First-principles data

Calculations on a (111)-oriented film of Fe (about 8 Å thick, with manganese in place of the outermost iron) with PW91 yield a work function of 3.73 eV.
Calculations on monoclinic Al6P2As3Sb(010) surface (space group Cm) (6.1 Å thick) with HSE06@PBE yield a theoretical band gap of 1.55 eV.
Calculations on a two-dimensional crystal of SnPt2S2TeSe3 with DFT-PBEsol (remark: doubtful) yield an electron affinity of 4.14 eV.
Calculations on substitutional tin on the arsenic site (site 2 of 3) in monoclinic ordered AlP0.5As0.5 (space group Cm) (substitution level 1/18) with optB88-vdW yield a theoretical widest gap near the Fermi level of 0.876 eV and a theoretical gap between filled and empty levels of 0.000 eV.
With HSEsol, we obtain for orthorhombic Cu3TaSe2S2 (space group Cmm2) (remark: doubtful: it includes the strain energy of another functional's geometry) an energy of mixing from Cu3TaSe4 and Cu3TaS4 in the P-43m structure of -3.115 meV/atom.
Calculations on the (110) surface of CoNi4Al5 (space group P4/m) (18.3 Å film) with DFT-PBE yield a net moment of 0.03 μB per atom.
With DFT-PBE, we obtain for InAl3O6 (space group R3) a lattice constant a of 5.002 Å and a lattice constant c of 13.45 Å.
With MEAM (force field), we obtain for 4H hexagonal Ag(0001) surface (16.9 Å thick) a surface energy of 0.83 J/m². Measurements on Ag (Fm-3m) find a mean surface energy of 1.1 J/m² (solid-vapour, at the melting point).
Calculations on substitutional lead on the tin site in tetragonal ordered Sn0.5Si0.5C (space group I-42d) (substitution level 1/8) with HSE06@PBE yield a theoretical widest gap near the Fermi level of 2.108 eV and a theoretical gap between filled and empty levels of 2.108 eV.
With DFT-r2SCAN, we obtain for Ga substituting for Si (site 4 of 5) in GeSi5N8 (space group Pm) (20% Ga) a lattice constant a of 7.766 Å, a lattice constant b of 2.969 Å, a lattice constant c of 7.846 Å, a mean distance from the doped site to its 4 nearest neighbours of 1.858 Å and a change in volume per atom of 4.798 %.
Calculations on tetragonal MnPdNiAl(110) surface (space group P4mm) (8.3 Å thick) with DFT-PBEsol yield a density of states within about 0.2 eV of the Fermi level of 0.472 states/eV per atom, a spin polarisation near the Fermi level of -10.16 % and a largest spin moment on one atom of 3.949 μB.
Calculations on substitutional carbon on the nitrogen site in orthorhombic GaAlNAs (space group Pmm2) (25% C doping) with DFT-PBE yield a lattice constant a of 3.406 Å, a lattice constant b of 3.664 Å, a lattice constant c of 5.355 Å, a mean distance from the doped site to its 4 nearest neighbours of 2.004 Å and a change in volume per atom of 0.762 %.
With WC, we obtain for a two-dimensional crystal of monoclinic ordered GeS0.5Se0.5 (space group P21/m) (4-layer stack) an ionization potential of 4.74 eV. As measured, GeS0.5Se0.5 (alloy, Pnma) has an ionisation energy of 5.6 eV (XPS).
Calculations on a neutral sulfur vacancy (site 1 of 4) in trigonal ordered Hf0.75Zr0.25S2 (space group P-3m1) (36-site supercell) with DFT-r2SCAN (remark: doubtful) yield a theoretical widest gap near the Fermi level of 0.996 eV.
With PET-OMat-S (machine-learned potential), we obtain for Heusler Ni2MnSn a volume of 13.8 Å³ per atom. Experiment gives Ni2MnSn (Fm-3m) a volume of 13.91 Å³/atom (diffraction).
With r²SCAN+D3(BJ), we obtain for a sheet of HfSn3S8 (space group P-3m1) (1 layer) a cleavage energy of 0.29 J/m².